Q: What does HSE06@PBE give for Mg2PBr [R3m, rhombohedral] (-1% biaxial strain parallel to (11-20))?
A: The calculated band gap is 1.1 eV.

Q: What does GGA-PBE give for corundum-type V2O3 (uniaxial [1-100] strain of +1%)?
A: The calculated band gap is 0.0 eV.
Experiment gives unstrained V2O3 (monoclinic, antiferromagnetic insulator, C2/c) a band gap of 0.75 eV (single crystal, optical conductivity).

Task: estimate the GGA-PBEsol result for HfSn3O8 [C222, orthorhombic].
Answer: calculated band gap 2.4 eV

Q: What does SCAN give for ScGa2Al2N5 [R3m, rhombohedral]?
A: The calculated band gap is 3.0 eV.

Task: estimate the PBE+D3(BJ) result for demicheleite-(Cl) (BiSCl) [Pnma] (at 3 GPa).
Answer: calculated band gap 1.6 eV
Experimentally, BiSCl (Pnma) at ambient pressure has a band gap of 1.89 eV (experimental value quoted from Springer Materials).

Task: estimate the PBEsol0 result for TlI [Fm-3m].
Answer: calculated band gap 3.0 eV
Experiment gives TlI (Cmcm) a band gap of 2.79 eV.

Task: estimate the HSE06@PBE result for Pb2CaMoO6 [Fm-3m, cubic].
Answer: calculated band gap 3.5 eV

Q: What does PBE+D3(BJ) give for wurtzite BN?
A: The calculated band gap is 5.2 eV.
Measurements on BN (phase not stated) find a band gap of 6.0 eV.

Task: estimate the PBE0@PBE result for FeSi-type RuGe (under an applied pressure of 1.5 GPa) (remark: doubtful: the step to a band edge, which was taken from another method's bands, may not hold here).
Answer: calculated band gap 0.8 eV
Experimentally, RuGe (B20 cubic, P213) at ambient pressure has a band gap of 0.15 eV (ceramic, electrical resistivity).

Q: What does LDA give for Pt2CuAl [P4/mmm, tetragonal] (uniaxial [001] strain of +3.6%)?
A: The calculated band gap is 0.0 eV.

Task: estimate the PBE+D3(BJ) result for TaAsCl [R3m, rhombohedral].
Answer: calculated band gap 0.0 eV

Task: estimate the HSE06@PBE result for GeSi3 [R3m, rhombohedral].
Answer: calculated band gap 1.1 eV

Q: What does PBE0@PBE give for InGa2AlO6 [R3, rhombohedral] ((0001) in-plane biaxial strain of -1.5%, no out-of-plane cell relaxation)?
A: The calculated band gap is 5.0 eV.

Q: What does GGA-PBEsol give for hcp V [P63/mmc]?
A: The calculated band gap is 0.0 eV.
Measurements on V (Im-3m) find a band gap of 0 eV (a metal, no gap).

Q: What does GGA-PBEsol give for TiNbO4 [I-4m2, tetragonal] (under an applied pressure of 5 GPa)?
A: The calculated band gap is 0.0 eV.

Q: What does HSEsol give for Cu3BrI2 [Cc, monoclinic]?
A: The calculated band gap is 2.3 eV.

Task: estimate the HSE06 result for stannite Cu2CdSnTe4 (+2.4% biaxial strain parallel to (001)).
Answer: calculated band gap 0.6 eV

Q: What does r²SCAN give for gamma-Ca2SiO4 [Pnma, orthorhombic] (-3% biaxial strain parallel to (001))?
A: The calculated band gap is 4.9 eV.

Q: What does PBE0 give for cubic GeTe?
A: The calculated band gap is 0.8 eV.
In the lab, GeTe (amorphous) shows an optical gap of 0.5 eV (300 K, photon energy where absorption coefficient is 100 cm-1, optical absorption).

Task: estimate the HSE06@PBE result for Zn6SSe3Te2 [P3m1, trigonal] (under an applied pressure of 3 GPa).
Answer: calculated band gap 1.3 eV

Q: What does HSE06 give for ScGa3C3 [P63/mmc, hexagonal]?
A: The calculated band gap is 1.1 eV.

Task: estimate the HSE06 result for ScIn3N4 [Cm, monoclinic] (in the unit cell of In3GaN4).
Answer: calculated band gap 2.0 eV

Q: What does GGA-PBE give for Ga2HfZrP4F2 [Imm2, orthorhombic] (under an applied pressure of 4 GPa)?
A: The calculated band gap is 0.0 eV.

Task: estimate the GGA-PBE result for V3S2 [R32, rhombohedral] (in the unit cell of Ni3S2).
Answer: calculated band gap 0.0 eV